First-principles data

crystal  symmetry  case  method  remark  calculated band-gap energy [eV]  measured
Mo₆PtGa  Pm3̄, No. 200  -  r²SCAN  -  0.00  -
BaNbO₃  Cmmm, No. 65  same cell size and shape as SrNbO₃  HSE06  -  0.00  -
Al₂S₂Se  C2/m, No. 12  -  r2SCAN+D3(BJ)  -  2.48  -
LiMgCuSn  F4̄3m, No. 216  -  OFR2  -  0.00  -
BeCdZn₂S₄  R3m, No. 160  -  HSE06  -  2.89  -
CdMn₂SnO₆  R3, No. 146  -  B1WC  -  1.72  -
Ca2CdO3  Immm  -  PBEsol  -  2.09  -
WCoNiSi3  Pmm2  -  HSE06  -  0.00  -
Ga₇N₂P₂As₃  R3m, No. 160  -  HSE06  -  0.00  -
NbTi5C6  P-3m1  -  HISS  -  0.00  -
Ru₂CuNi  Pmm2, No. 25  -  MS1  -  0.00  -
PtS2  R-3m  -3.6% biaxial strain in the (0001) plane  rev-vdW-DF2  -  0.76  unstrained PtS2 (P-3m1): band gap 0.95 eV
GaAlAs₂  P2/m, No. 10  same cell size and shape as GaAlP₂  HISS  -  0.74  -
LaRhNiGa₂  I4̄m2, No. 119  -  TM  -  0.00  -
KZn₂BO₃Cl₂  R32, No. 155  -  LDA+U  -  3.80  optical gap 6.42 eV (UV absorption edge)
SnGeO₄  I4̄m2, No. 119  +2% biaxial strain parallel to (001), zero out-of-plane strain  HSE06  -  2.84  -
In₄Al₂AsSb₅  P3m1, No. 156  -1% equibiaxial strain in (0001)  r²SCAN  doubtful: the gap is so narrow that the bands may be crossed or inverted  0.02  -
NaLiCdO2  C2/m  -  HSE06  -  2.45  -
MgCd7Te8  P3m1  -  HSE06  -  1.75  -
WNi₄  I4/m, No. 87  +1.2% [110] uniaxial strain  HSE06  -  0.00  -
NaCaCO₃F  P6̄m2, No. 187  -  evGW0@r2SCAN  -  7.14  -
c-BN  -  under +1.5% shear between [110] and [001]  r²SCAN  -  4.94  unstrained BN (zinc blende, F-43m): band gap 6.1 eV (indirect)
tolovkite (IrSbS)  P2₁3, No. 198  -  evGW0@r2SCAN  -  1.73  -
CsTlLi₂Sn₂S₄  Cm, No. 8  -  PBE0  doubtful: it relaxed to a cell whose proportions differ from the given one's by over 8%  2.62  -
FrAgCu₂Se₂  C2/m, No. 12  +2% biaxial strain parallel to (010), zero out-of-plane strain  PBEsol  -  1.53  -
Ag₂SnSeSTe  Cc, No. 9  -  evGW@r2SCAN  -  0.72  -
MgB2GeN4  I-42m  +2.4% uniaxial strain along [100]  HISS  -  5.12  -
Rb2HOBr  P21/m  +1% uniaxial strain along [001], other dimensions held  HSE06  -  4.96  -
NbIr₃  Pm3̄m, No. 221  under 2 GPa pressure  HSE06  -  0.00  -
Pt2PdSn  Pmmm  on the lattice of Pt2PdAl  r²SCAN  -  0.00  -
CdHgVO₄  Cm, No. 8  -  PBEsol+DMFT  -  1.01  -
SrNi₃Si₂  P6/mmm, No. 191  -  optB88-vdW  -  0.00  -